Calculated properties

γ'-MoC (space group #194); DFT (r2SCAN); lattice constant a: 3.025 Å; lattice constant c: 10.562 Å [experimental value: a = 2.93, c = 10.97 Å (γ' (Bi))]
Mg3SrSiN4 (space group #88); rev-vdW-DF2; lattice constant a: 11.564 Å; lattice constant c: 13.564 Å [experimental value: a = 11.495, c = 13.512 Å (293 K, diffraction)]